{"compound": "ordered Cd0.75Hg0.25Se", "space_group": "Pm", "system": "Ga substituting for Cd (site 1 of 3), substituted fraction x = 1/12", "method": "TASK", "theoretical largest energy gap near the Fermi level [eV]": 1.188, "theoretical gap between the highest occupied and lowest unoccupied levels [eV]": 0.000}
{"compound": "Al3BP2As2", "space_group": "Pmm2", "system": "neutral antisite P on the B sublattice, pure-element reservoirs, 72-atom supercell", "method": "DFT-LDA", "remark": "doubtful: it includes the strain energy of another functional's geometry", "formation energy E_f [eV]": -0.3}
{"compound": "wurtz-stannite ZnCu2SiS4", "system": "Fe substituting for Cu, substituted fraction x = 1/8", "method": "BEEF-vdW", "remark": "doubtful: it includes the strain energy of another functional's geometry", "ΔE_sub [eV]": 0.9}
{"compound": "RhIn2", "space_group": "Fm-3m", "system": "(110) surface, 11.1 Å film", "method": "DFT-LDA", "DOS within ~0.2 eV of EF [states/eV per atom]": 0.507}
{"compound": "Zn3CaGe2", "space_group": "C2/m", "system": "(100) surface, 7.2 Å thick film", "method": "vdW-DF3-opt2", "DOS within ~0.2 eV of EF [states/eV per atom]": 0.318}
{"compound": "Al2FeRu", "space_group": "Fm-3m", "system": "Pb substituting for Al, substituted fraction x = 1/16", "method": "r²SCAN", "lattice parameter a [Å]": 5.945, "doped-site bond distance d_avg, averaged over the 8 nearest neighbours [Å]": 2.635, "per-atom volume change ΔV/V0 [%]": 3.809}
{"compound": "AuPd4W", "space_group": "Pmmm", "system": "(110) surface, 9.1 Å thick film", "method": "HSE", "vacuum work function [eV]": 4.9}
{"compound": "VSn2", "space_group": "P6222", "system": "(0001) surface, 4.9 Å film", "method": "HSE12", "remark": "doubtful", "vacuum work function [eV]": 4.2}
{"compound": "InAg6Ba2", "space_group": "P-3m1", "system": "(10-11) surface, 8.2 Å thick film", "method": "mBEEF", "remark": "doubtful: it includes the strain energy of another functional's geometry", "E_surf [J/m2]": 0.6}
{"compound": "RbGeH3", "space_group": "P21/m", "method": "GGA-PBEsol", "incompressibility [GPa]": 12}
{"compound": "Ni4PdTi", "space_group": "F-43m", "method": "r2SCAN+rVV10", "DOS within ~0.4 eV of EF [states/eV per atom]": 0.995}
{"compound": "MnFeAlB2", "space_group": "C2/m", "method": "SevenNet-l3i5 (machine-learned potential)", "isotropic aggregate VS [km s⁻¹]": 4.116, "Debye temperature ΘD from the average sound velocity [K]": 654.3}
{"compound": "La2AgSi3", "space_group": "P-6m2", "method": "r²SCAN", "cell volume per atom [Å³/atom]": 23}
{"compound": "L12 Pt3Ti", "system": "(311) surface, 4.7 Å thick film", "method": "MEAM (force field)", "E_surf [J/m2]": 2.7}
{"compound": "Ni4CaSi6", "space_group": "I-42m", "method": "r²SCAN", "cell volume per atom [Å³/atom]": 14}
{"compound": "BaSrGe", "space_group": "F-43m", "method": "r2SCAN-L", "theoretical band gap [eV]": 0.3}
{"compound": "Ba2Ag3In4Ga", "space_group": "C222", "method": "HISS", "DOS within ~0.4 eV of EF [states/eV per atom]": 0.460}
{"compound": "Na2H6PtO6", "space_group": "P-3", "system": "sheet, 1 layer", "method": "HSE06+D3", "electron affinity [eV]": 1.0}
{"compound": "alpha-AgGaO2", "space_group": "R-3m", "system": "Cr substituting for Ga, 14.3% Cr", "lab value": "undoped AgGaO2 (3-layer polytype, R-3m): band gap 2.5 eV (powder, diffuse reflectance)", "method": "GGA-PBEsol", "remark": "doubtful", "theoretical largest energy gap near the Fermi level [eV]": 0.311}
{"compound": "Ag2Pd6Pt", "space_group": "C2/m", "system": "(100) surface, 4.1 Å thick film", "method": "TM", "DOS within ~0.2 eV of EF [states/eV per atom]": 2.050}
{"compound": "GaIrV6", "space_group": "Pm-3", "system": "neutral Ga vacancy, 32-atom supercell", "method": "GGA-PBEsol", "DOS within ~0.4 eV of EF [states/eV per atom]": 1.012}
{"compound": "Sn2VBaF8", "space_group": "P-1", "method": "HISS", "theoretical band gap [eV]": 2.7}
{"compound": "RuIrCo3", "space_group": "Imm2", "system": "(010) surface, 7.1 Å film", "method": "GGA-PBEsol", "theoretical band gap [eV]": 0.0}
{"compound": "CdZnO2", "space_group": "P-4m2", "system": "neutral Cd-on-Zn antisite, 32-atom cell", "method": "HSE", "theoretical largest energy gap near the Fermi level [eV]": 1.385, "theoretical gap between the highest occupied and lowest unoccupied levels [eV]": 1.385}
{"compound": "Y3PdCu2", "space_group": "P4/mmm", "method": "r2SCAN+rVV10", "cell volume per atom [Å³/atom]": 21}
{"compound": "CaY2Cu", "space_group": "P4/mmm", "system": "(110) surface, 12.4 Å film", "method": "HSEsol+SOC", "DOS within ~0.2 eV of EF [states/eV per atom]": 0.706}
{"compound": "Ca2AgO6At", "space_group": "R3", "system": "neutral Ag vacancy, 40-atom cell", "method": "HSE", "remark": "doubtful", "theoretical largest energy gap near the Fermi level [eV]": 0.496, "net μ_spin per cell [Bohr magnetons]": 0.997, "max. atomic spin moment ms [Bohr magnetons]": 0.187}
{"compound": "Mo2WTaS8", "space_group": "Pm", "system": "neutral antisite W on the Mo sublattice (site 2 of 2), pure-element reservoirs, 24-atom supercell", "method": "HSE06+D3(BJ)", "remark": "doubtful: it includes the strain energy of another functional's geometry", "formation energy E_f [eV]": 0.2}
{"compound": "GeS2", "space_group": "I-42d", "system": "Mn substituting for Ge, substituted fraction x = 1/10", "method": "HSE", "remark": "doubtful: it includes the strain energy of another functional's geometry", "ΔE_sub [eV]": 1.3}
{"compound": "Nb2O2F3", "space_group": "C2/c", "method": "HSE", "remark": "doubtful: this method may have relaxed the cell to another structure than the given one", "DOS within ~0.4 eV of EF [states/eV per atom]": 0.049}
{"compound": "Zn4Hg3Te7", "space_group": "Cm", "system": "Ag substituting for Zn (site 1 of 4), substituted fraction x = 1/12", "method": "HSE", "remark": "doubtful: it includes the strain energy of another functional's geometry", "ΔE_sub [eV]": 1.4}
{"compound": "GaNi2Zr", "system": "(110)-oriented slab, thickness ~8 Å, In replacing the outermost Ga atoms", "method": "HSE", "theoretical band gap [eV]": 0.0}